Zn5S2Se2Te [I-4m2]; PET-MAD-S 1.6 (machine-learned potential); Hill-averaged shear modulus G_H 30.72 GPa; aggregate Young's modulus Y (VRH) 79.24 GPa; stiffness matrix element C11 111.8 GPa; stiffness matrix element C12 28.57 GPa; stiffness matrix element C13 50.00 GPa; stiffness matrix element C33 85.25 GPa
MgS2 [R-3m]; GGA-PBE; Hill-averaged shear modulus G_H 19.16 GPa; aggregate Young's modulus Y (VRH) 51.75 GPa; Poisson's ratio (Hill) 0.350; longitudinal sound velocity v_l (polycrystalline) 5.969 km/s; transverse sound velocity v_t of the polycrystalline aggregate 2.866 km/s; Debye characteristic temperature from elastic data 347.9 K
Sc2O2Se [I4/mmm]; DFT-LDA; Hill-averaged shear modulus G_H 41.70 GPa; aggregate Young's modulus Y (VRH) 111.7 GPa; stiffness matrix element C11 261.9 GPa; stiffness matrix element C12 69.42 GPa; stiffness matrix element C13 47.47 GPa
Ba2YBiO6 [Fm-3m], lattice parameters set to Ba2YNbO6 values; GGA-PBEsol; Hill-averaged shear modulus G_H 84.08 GPa; aggregate Young's modulus Y (VRH) 215.4 GPa; stiffness matrix element C11 324.9 GPa; stiffness matrix element C12 83.60 GPa; stiffness matrix element C44 65.81 GPa; Poisson's ratio (Hill) 0.281
Li4SrSe2I2 [P4/mmm]; PET-OMAD-S (machine-learned potential); Hill-averaged shear modulus G_H 11.61 GPa; aggregate Young's modulus Y (VRH) 30.06 GPa; stiffness matrix element C11 43.45 GPa; stiffness matrix element C12 19.44 GPa; stiffness matrix element C13 13.67 GPa; stiffness matrix element C33 40.29 GPa
Hg2Zn2SSe3 [Pm]; Stillinger-Weber (force field); Hill-averaged shear modulus G_H 25.68 GPa; aggregate Young's modulus Y (VRH) 68.14 GPa; Poisson's ratio (Hill) 0.327; longitudinal sound velocity v_l (polycrystalline) 3.844 km/s; transverse sound velocity v_t of the polycrystalline aggregate 1.950 km/s; Debye characteristic temperature from elastic data 223.7 K
PtPdSi [F-43m]; PET-OMat-S (machine-learned potential); Hill-averaged shear modulus G_H 35.25 GPa; aggregate Young's modulus Y (VRH) 99.01 GPa; stiffness matrix element C11 207.2 GPa; stiffness matrix element C12 155.3 GPa; stiffness matrix element C44 43.30 GPa; Poisson's ratio (Hill) 0.404
B1 ZnO; MACE-MPA-0+D3(BJ) (machine-learned potential); Hill-averaged shear modulus G_H 73.43 GPa; aggregate Young's modulus Y (VRH) 195.8 GPa; energy relative to zinc blende 86.50 meV/atom; vs expt.: ZnO (P63mc): Young's modulus 123 GPa (298 K, isotropic average from single-crystal elastic constants); ZnO (wurtzite, P63mc): shear modulus 46 GPa (Voigt average from measured single-crystal stiffnesses)
Ba2TiVO6 [P4/mmm]; SevenNet-l3i5 (machine-learned potential); Hill-averaged shear modulus G_H 68.34 GPa; aggregate Young's modulus Y (VRH) 178.5 GPa; stiffness matrix element C11 201.7 GPa; stiffness matrix element C12 132.6 GPa; stiffness matrix element C13 122.7 GPa; stiffness matrix element C33 221.4 GPa
cubic perovskite CsSnF3; GGA-PBEsol; Hill-averaged shear modulus G_H 17.82 GPa; aggregate Young's modulus Y (VRH) 47.55 GPa; stiffness matrix element C11 90.58 GPa; stiffness matrix element C12 26.47 GPa; stiffness matrix element C44 11.77 GPa
cubic GeTe [Fm-3m]; GGA-PBE; Hill-averaged shear modulus G_H 41.25 GPa; aggregate Young's modulus Y (VRH) 96.52 GPa; stiffness matrix element C11 148.2 GPa; stiffness matrix element C12 -0.99 GPa; stiffness matrix element C44 27.12 GPa; vs expt.: GeTe (R3m): shear modulus 20 GPa (resonant ultrasound spectroscopy at room temperature); GeTe (rhombohedral, R3m): Young's modulus 58.5 GPa (ceramic, 300 K, derived from ultrasonic sound velocities)
In5GaP6 [P3m1]; PET-OMat-S+D3(BJ) (machine-learned potential); Hill-averaged shear modulus G_H 31.70 GPa; aggregate Young's modulus Y (VRH) 82.20 GPa; stiffness matrix element C11 115.3 GPa; stiffness matrix element C12 46.02 GPa; stiffness matrix element C13 38.30 GPa; stiffness matrix element C33 130.2 GPa
B3AlP4 [P-4m2]; PET-OMAD-S+D3(BJ) (machine-learned potential); Hill-averaged shear modulus G_H 86.35 GPa; aggregate Young's modulus Y (VRH) 214.4 GPa; stiffness matrix element C11 257.6 GPa; stiffness matrix element C12 43.24 GPa; stiffness matrix element C13 91.90 GPa; stiffness matrix element C33 285.4 GPa
NbZr2O6 [P-3m1]; MACE-MPA-0 (machine-learned potential); Hill-averaged shear modulus G_H 86.59 GPa; aggregate Young's modulus Y (VRH) 232.8 GPa; stiffness matrix element C11 362.4 GPa; stiffness matrix element C12 161.5 GPa; stiffness matrix element C13 219.9 GPa; stiffness matrix element C33 310.4 GPa
Y3Sc4N7 [R-3m], R-3m site ordering, fraction of unlike pairs = 43%; MACE-MPA-0+D3(BJ) (machine-learned potential); Hill-averaged shear modulus G_H 150.5 GPa; aggregate Young's modulus Y (VRH) 358.6 GPa; total energy with respect to the R3m-ordered phase -3.499 meV/atom; Poisson's ratio (Hill) 0.191; longitudinal sound velocity v_l (polycrystalline) 8.780 km/s; transverse sound velocity v_t of the polycrystalline aggregate 5.425 km/s
LaRu3SiSb [P-6m2]; PET-OMAD-S (machine-learned potential); Hill-averaged shear modulus G_H 68.00 GPa; aggregate Young's modulus Y (VRH) 178.9 GPa; stiffness matrix element C11 221.0 GPa; stiffness matrix element C12 109.2 GPa; stiffness matrix element C13 129.9 GPa; stiffness matrix element C33 298.3 GPa
Fe3NiSb4 [P2/m]; SevenNet-l3i5 (machine-learned potential); Hill-averaged shear modulus G_H 41.12 GPa; aggregate Young's modulus Y (VRH) 110.4 GPa; Poisson's ratio (Hill) 0.342; longitudinal sound velocity v_l (polycrystalline) 4.448 km/s; transverse sound velocity v_t of the polycrystalline aggregate 2.181 km/s; Debye characteristic temperature from elastic data 282.9 K
AuCuBi [P4/nmm]; PET-OMat-S (machine-learned potential) (remark: doubtful: it relaxed to a cell whose proportions differ from the given one's by over 8%); Hill-averaged shear modulus G_H 16.36 GPa; aggregate Young's modulus Y (VRH) 45.94 GPa; stiffness matrix element C11 88.68 GPa; stiffness matrix element C12 67.28 GPa; stiffness matrix element C13 78.65 GPa; stiffness matrix element C33 104.2 GPa
rock-salt CdSe; PET-OMat-S (machine-learned potential); Hill-averaged shear modulus G_H 30.07 GPa; aggregate Young's modulus Y (VRH) 77.62 GPa; energy relative to zinc blende 142.6 meV/atom; vs expt.: CdSe (P63mc): shear modulus 15 GPa (polycrystal, 298 K), Young's modulus 50 GPa
Bi4PO4Br [C2/m]; PBE+D3; Hill-averaged shear modulus G_H 32.64 GPa; aggregate Young's modulus Y (VRH) 80.69 GPa
In4AlP4As [Imm2]; GFN1-xTB (tight binding); Hill-averaged shear modulus G_H 23.26 GPa; aggregate Young's modulus Y (VRH) 62.47 GPa; Poisson's ratio (Hill) 0.343; Vickers hardness H_V from an empirical formula 3.512 GPa; longitudinal sound velocity v_l (polycrystalline) 4.675 km/s; transverse sound velocity v_t of the polycrystalline aggregate 2.285 km/s
La2CuAl [P4/mmm]; PET-OMAD-S (machine-learned potential) (remark: doubtful: it relaxed to a cell whose proportions differ from the given one's by over 8%); Hill-averaged shear modulus G_H 15.75 GPa; aggregate Young's modulus Y (VRH) 43.25 GPa; stiffness matrix element C11 59.96 GPa; stiffness matrix element C12 50.74 GPa; stiffness matrix element C13 55.64 GPa; stiffness matrix element C33 81.63 GPa
MgZnAl4O8 [F-43m]; rigid-ion Morse (force field); Hill-averaged shear modulus G_H 83.64 GPa; aggregate Young's modulus Y (VRH) 222.5 GPa; stiffness matrix element C11 280.3 GPa; stiffness matrix element C12 187.9 GPa; stiffness matrix element C44 124.4 GPa; Poisson's ratio (Hill) 0.330
YInO3 [R32]; r2SCAN+D3(BJ); Hill-averaged shear modulus G_H 64.04 GPa; aggregate Young's modulus Y (VRH) 170.0 GPa; stiffness matrix element C11 276.4 GPa; stiffness matrix element C12 144.1 GPa; stiffness matrix element C13 115.3 GPa
Mn2FeNi5 [Pmmm]; MEAM (force field); Hill-averaged shear modulus G_H 68.63 GPa; aggregate Young's modulus Y (VRH) 181.7 GPa; Poisson's ratio (Hill) 0.324; longitudinal sound velocity v_l (polycrystalline) 5.620 km/s; transverse sound velocity v_t of the polycrystalline aggregate 2.871 km/s; Debye characteristic temperature from elastic data 424.9 K
bcc Fe [Im-3m]; MACE-MPA-0 (machine-learned potential); Hill-averaged shear modulus G_H 98.90 GPa; aggregate Young's modulus Y (VRH) 255.5 GPa; stiffness matrix element C11 292.3 GPa; stiffness matrix element C12 160.6 GPa; stiffness matrix element C44 129.8 GPa; vs expt.: shear modulus 81.6 GPa (293 K, soft), Young's modulus 210 GPa (α, 293 K), C11 237 GPa (α, single crystal), C12 140 GPa (α, 298 K), C44 116 GPa (bcc, 250 K)
CdHgS2 [Cm]; MACE-MPA-0+D3(BJ) (machine-learned potential); Hill-averaged shear modulus G_H 12.52 GPa; aggregate Young's modulus Y (VRH) 34.97 GPa; Poisson's ratio (Hill) 0.396; longitudinal sound velocity v_l (polycrystalline) 3.462 km/s; transverse sound velocity v_t of the polycrystalline aggregate 1.434 km/s; Debye characteristic temperature from elastic data 163.7 K
Cd3SSeTe [P3m1]; Stillinger-Weber (force field); Hill-averaged shear modulus G_H 27.51 GPa; aggregate Young's modulus Y (VRH) 69.74 GPa; stiffness matrix element C11 85.95 GPa; stiffness matrix element C12 31.05 GPa; stiffness matrix element C13 30.03 GPa; stiffness matrix element C33 96.81 GPa
SnSi7Ge8 [P-4m2]; PET-OMAD-S (machine-learned potential); Hill-averaged shear modulus G_H 40.82 GPa; aggregate Young's modulus Y (VRH) 102.9 GPa; stiffness matrix element C11 134.7 GPa; stiffness matrix element C12 29.69 GPa; stiffness matrix element C13 51.17 GPa; stiffness matrix element C33 111.6 GPa
PtNi3Ge2Si2 [Pm]; MACE-MPA-0 (machine-learned potential); Hill-averaged shear modulus G_H 63.86 GPa; aggregate Young's modulus Y (VRH) 167.4 GPa; Poisson's ratio (Hill) 0.311; longitudinal sound velocity v_l (polycrystalline) 5.175 km/s; transverse sound velocity v_t of the polycrystalline aggregate 2.712 km/s; Debye characteristic temperature from elastic data 377.6 K
WN [P63/mmc]; MACE-MPA-0 (machine-learned potential); Hill-averaged shear modulus G_H 233.2 GPa; aggregate Young's modulus Y (VRH) 607.7 GPa; energy per atom referenced to the WC-type structure 38.51 meV/atom; vs expt.: WN (phase not stated): Young's modulus 390 GPa (single crystal)
Hf3Zr2S10 [P-3m1]; MACE-MPA-0+D3(BJ) (machine-learned potential); Hill-averaged shear modulus G_H 24.68 GPa; aggregate Young's modulus Y (VRH) 62.83 GPa; stiffness matrix element C11 156.3 GPa; stiffness matrix element C12 33.29 GPa; stiffness matrix element C13 14.10 GPa; stiffness matrix element C33 48.85 GPa